Computed values

## AlMg4Rh2Si in P-6m2
r2SCAN results
ρλ along the worst axis: 60.3 ×10⁻¹⁶ Ω m²

## H2ILiS in Pmma
r2SCAN shifted to the HSE06 gap with spin–orbit coupling results
long-wavelength refractive index: 1.90
ion-clamped dielectric constant: 3.60
n at 589 nm: 1.95
long-wavelength birefringence: 0.192
optical anisotropy Δn (589 nm): 0.222
Abbe's number: 24

## CaCu3Sc2 in P4/mmm
r2SCAN results
modulus of rigidity (G): 32.0 GPa
Young's modulus (Y): 83.6 GPa
Poisson's ratio: 0.30
ρ_calc: 4.81 g cm⁻³
bulk modulus (K): 71.3 GPa
universal anisotropy index A^U: 0.16

## As2CaMg2Pd2 in R-3m
r2SCAN results
ρλ along the worst axis: 30.1 ×10⁻¹⁶ Ω m²

## CdZnSe2 in I-42d
GW (G₀W₀@r2SCAN) results
calculated Eg^dir: 2.12 eV
quasiparticle weight at the valence band maximum: 0.78
Z_CBM: 0.81
calculated band gap with SOC: 2.01 eV
calculated smallest direct gap including spin–orbit coupling (SOC): 2.01 eV
measured: CdZnSe2 (alloy, F-43m): band gap 2.1 eV (experimental value quoted from Adachi's 2009 compilation)

## Ca2LaMg9 in R-3m
r2SCAN results
plasma frequency ωp: 3.52 eV
rms electron group velocity at EF: 4.57 ×10⁵ m/s
interconnect figure of merit ρλ: 19.5 ×10⁻¹⁶ Ω m²
minimum plasma frequency: 3.46 eV
maximum Drude plasma frequency: 3.63 eV
ρλ along the most favorable axis: 17.9 ×10⁻¹⁶ Ω m²

## Cs2I6NaNd in Fm-3m
r2SCAN+rVV10 results
remark: 4f levels left out
calculated Eg^dir: 3.46 eV
calculated band gap with SOC: 3.22 eV
calculated smallest direct gap including spin–orbit coupling (SOC): 3.22 eV

## Au2GaSc in P6_3/mmc
r2SCAN results
ε1 at 633 nm: 1.5
imaginary relative permittivity (2nk) at 633 nm: 13

## C6N6O3 in P6_3/m
r2SCAN results
r²SCAN energy gap without spin-orbit interaction: 2.58 eV

## Ge4Ni3 in C2/m
r2SCAN results
⟨V_Bader⟩(Ni): 11.8 Å3
⟨V_Bader⟩(Ge): 15.7 Å3

## FeLi4O12Te2V in P1
r2SCAN+U results
energy separation to the next valence band of the same spin: 0.13 eV

## In3RhZr12 in P4/mmm
r2SCAN results
Zr 4d partial density of states at the Fermi level per eV per Zr atom: 1.07
Rh 4d partial density of states at the Fermi level per eV per Rh atom: 0.90
In 5s partial density of states at the Fermi level per eV per In atom: 0.024
In 5p partial density of states at the Fermi level per eV per In atom: 0.28

## Ga2Hf2Pd in P4/mbm
r2SCAN results
magnitude of the Pd quadrupole coupling constant: 55.7 MHz
highest-frequency Pd NQR line: 16.7 MHz
Vzz(Ga): -4.34 ×10²¹ V/m²
asymmetry parameter of the electric field gradient at Ga: 0.45
magnitude of the Ga quadrupole coupling constant: 17.9 MHz
highest-frequency Ga NQR line: 9.27 MHz

## BiSe3Y4 in Cmmm
r2SCAN+rVV10 results
reflection dip wavelength λ_dip: 510 nm
reflectance R(λ_dip): 22 %

## Ge6Rh7Tm4 in Im-3m
r2SCAN results
remark: metallic, and in good metals electrons carry most of the heat
ratio of bulk to shear moduli (K/G): 1.72
longitudinal acoustic velocity: 5.05 km/s
shear-wave speed cs: 2.89 km/s
average sound velocity: 3.21 km/s
T_Debye: 374 K
minimum lattice thermal conductivity: 0.92 W m⁻¹ K⁻¹

## MoNb3Ta4 in P4/mmm
r2SCAN results
interband contribution to ε2 at 3 eV: 19
interband contribution to ε2 at 5 eV: 21